Simulation summary

Calculations on a (110)-oriented film of Ni2HgSi (thickness: approx. 8 Å, indexing: ordered cell, substitution: In for outermost Hg) with PBE yield a mean distance to the closest neighbouring atom of 2.440 angstrom, a vertical distance between the top and bottom atoms of 6.987 angstrom and a dNN between a substituted site and the rest of the film of 2.959 angstrom. With PBE, we obtain for LuScSi2O7 (C2, No. 5) a calculated largest gap near EF of 4.817 eV and a calculated HOMO-LUMO gap of 4.817 eV. With LDA, we obtain for AuAl (Pnma, No. 62) a mean density of states in a window of roughly ±0.2 eV centred on EF of 0.238 states/eV per atom. Calculations on the Ru2Al3(001) surface (I4/mmm, No. 139) (t_film = 21.4 Å) with PET-OMat-S (machine-learned potential) yield a γ_surf of 1.16 J m-2. Calculations on a neutral Bi-site vacancy (V_Bi) (site 2 of 3) in α-Bi2SeO5 (32-atom supercell, referenced to the pure elements) with r²SCAN (remark: doubtful: it includes the strain energy of another functional's geometry) yield a defect formation energy of 6.36 eV. With PBE+D3, we obtain for Sb at the Ge position (Sb_Ge) in Sn2CGe (P-4m2, No. 115) (sublattice concentration 1/8) (remark: doubtful: it includes the strain energy of another functional's geometry) a substitutional energy of 0.42 eV. Calculations on the ZrGa2-type TiAl2(010) surface (t_film = 12.1 Å) with PBEsol yield a γ_surf of 1.74 J m-2. Calculations on Bi at the Te position (Bi_Te) (site 3 of 5) in Ge2InSbTe5 (P3m1, No. 156) (sublattice concentration 1/20) with r2SCAN+rVV10 yield a mean density of states in a window of roughly ±0.4 eV centred on EF of 0.268 states/eV per atom. Calculations on neutral antisite Al on the Sc sublattice (Al_Sc) (site 1 of 2) in Sc2InAlN4 (Cm, No. 8) (32-atom supercell, referenced to the pure elements) with SevenNet-l3i5 (machine-learned potential) yield a defect formation energy of 1.92 eV. With PBE+D3(BJ), we obtain for a nanosheet of 1T-niobium disulfide (1 monolayer) a work function Φ of 5.30 eV. Calculations on the chalcopyrite cadmium germanium arsenide(110) surface (t_film = 6.3 Å) with PBEsol yield a γ_surf of 0.59 J m-2. With PET-OMAD-S (machine-learned potential), we obtain for SnGe2Se2Te (P3m1, No. 156) an elastic stiffness coefficient c44 of 29.58 GPa, a ν (Hill average) of 0.282, an isotropic aggregate VP of 3.347 km s⁻¹, a speed of sound (shear waves, polycrystal) of 1.845 km s⁻¹ and a θD from elastic constants of 210.1 K. With PBE+D3(BJ), we obtain for a (0001)-oriented film of Si3N4 (silicon nitride) (t ≈ 7 Å, outermost N atoms replaced with P) a calculated direct gap Eg,dir of 1.752 eV. With PET-OMat-S (machine-learned potential), we obtain for In5Al3As2Sb6 (Pm) a ΔHf of -0.15 eV atom⁻¹. With PBE, we obtain for the (001) surface of W2MoSi6 (C222) (6.6 Å film) a mean distance to the closest neighbouring atom of 2.536 angstrom, a slab thickness between the outermost nuclei of 4.545 angstrom and a smallest interatomic separation of 2.454 angstrom. Calculations on Ti at the Y position (Ti_Y) in YScAuGa (P-43m, No. 215) (sublattice concentration 1/8) with PET-OMAD-S (machine-learned potential) yield a substitutional energy of 0.82 eV. Calculations on a neutral interstitial Li atom (Li_i) in ZnS (zinc sulfide) (I-4m2, No. 119) (in-plane strain: -1.5% biaxial, plane: (001), cell size: 32 atoms, μ_Zn at the Zn-rich limit) with AM05 (remark: doubtful: it includes the strain energy of another functional's geometry) yield a defect formation energy of 0.90 eV. Calculations on GaSc2N3 (P-3m1) with PBEsol (remark: doubtful: it includes the strain energy of another functional's geometry) yield a ΔHf of -1.43 eV atom⁻¹. With r²SCAN, we obtain for half-Heusler YNiSb a cell volume per atom of 21.1 Å^3/atom. As measured, it has a volume of 20.96 Å³/atom (diffraction). With PBEsol, we obtain for the AgCu2Al3O6(100) surface (C2/m, No. 12) (t_film = 12.9 Å) an ionisation energy of 5.59 eV. Calculations on SiGe (Imm2) with PBEsol yield a cell volume per atom of 21.3 Å^3/atom. With MS2, we obtain for the SnGeO4(001) surface (I4_1/a, No. 88) (t_film = 10.7 Å) a calculated direct gap Eg,dir of 1.728 eV. With r²SCAN, we obtain for the YPb2TaO6(010) surface (Amm2, No. 38) (t_film = 6.2 Å) an ionisation energy of 5.79 eV. Calculations on a sheet of HfSnS4 (C2/m) (2 layers) with vdW-DF-cx yield an energy of cleavage of 0.39 J m-2. Calculations on LaLuTaNbO8 (P2, No. 3) with TPSS yield a calculated band gap of 3.61 eV. With r2SCAN+D4, we obtain for a nanosheet of Bi5SbSe9 (remark: doubtful) an electron affinity χ of 4.93 eV. With PBE, we obtain for AlGa5As6 (Cm, No. 8) a calculated direct gap Eg,dir of 0.385 eV. Calculations on Nb at the W position (Nb_W) (next to 6 S) in WSSe (P-6m2, No. 187) (sublattice concentration 1/8) with r2SCAN+rVV10 (remark: doubtful: it includes the strain energy of another functional's geometry) yield a substitutional energy of -1.06 eV. Calculations on the (010) surface of HfZrO4 (P21/m) (3.6 Å film) with PBE yield a calculated band gap of 3.75 eV. Calculations on a nanosheet of WMoTe4 (Pmma, No. 51) (2-layer) with vdW-DF yield an electron effective mass m* of 0.47 m_0. With PBE, we obtain for the InGaP2(11-20) surface (P3m1, No. 156) (t_film = 6.1 Å) an electron affinity χ of 4.39 eV. With LDA, we obtain for the YAlGe(100) surface (Cmcm, No. 63) (t_film = 4.1 Å) a work function Φ of 3.79 eV.